CaCo2Ge2 (I4/mmm): calculated and measured properties

### Lattice constant a
| source | value | notes |
|---|---|---|
| DFT (PBE) | 3.966 Å | calculated |
| DFT (r2SCAN) | 3.935 Å | calculated |
| DFT (PBEsol) | 3.915 Å | calculated |
| measured | 4 Å | - |

### Lattice constant c
| source | value | notes |
|---|---|---|
| DFT (PBE) | 10.35 Å | calculated |
| DFT (PBEsol) | 10.21 Å | calculated |
| DFT (r2SCAN) | 10.28 Å | calculated |
| measured | 10.33 Å | - |